Crystal, Symmetry, Method, Energy of formation [eV per atom], lab value
In2GeTe4, I-4, HSEsol, -0.21, -
LiMg6GaO8, Fm-3m, r²SCAN, -2.78, -
Dy2S3, Pnma, r2SCAN+rVV10, -2.44, -
O5SZn2, C2/m, r2SCAN+rVV10, -1.60, -
O2PdRh delafossite, -, r²SCAN, -0.75, -
La2W3O12 (lanthanum(III) tungstate), C2/c, HSE06, -2.69, formation enthalpy = -4540 kJ/mol
MnOCl, P21/m, r2SCAN+rVV10, -1.82, -
ZrZn2Ga, P4/mmm, r²SCAN, -0.47, -
Y-Cu-Bi compound Y4Cu3Bi8, P-4m2, r2SCAN+rVV10, -0.54, -
Ir-Ga-Al compound IrGa4Al, I4/mcm, r²SCAN, -0.35, -
Ba4TiIrO8, Cmmm, r²SCAN, -2.72, -
Ni-Pt compound Ni3Pt4, R3, r²SCAN, -0.08, -
Ti2N (dititanium nitride), Fd-3m, r²SCAN, -1.37, Ti2N (P42/mnm): formation enthalpy = -397.4 kJ/mol (handbook value quoted as experimental)
CaIn2O4 (calcium indium oxide), Fd-3m, HSE06, -2.04, -
Na-Cd-Sn compound Na2CdSn, P63/mmc, optB86b-vdW, -0.22, -
Hf2O7Sm2 pyrochlore, -, r²SCAN, -3.83, -
AgGe2Te3, Immm, r2SCAN+rVV10, -0.04, -
Zr6Nb2O17, C2, r²SCAN, -3.48, -
NaAgSb2 (sodium silver antimonide), Cmcm, r2SCAN+rVV10, -0.11, -
Na3AsS3 (trisodium trithioarsenite), P213, r2SCAN+rVV10, -1.02, -
ScTi5N6 (scandium titanium nitride), C2/m, r²SCAN, -1.98, -
ordered Ba0.8Ca0.2ZrO3, P4/mmm, r²SCAN, -3.56, -
ZrSnSe4 (zirconium tin selenide), P2/m, r2SCAN+rVV10, -0.94, -
MgNiMnO4 (magnesium nickel manganese oxide), P4122, r2SCAN+U, -2.07, -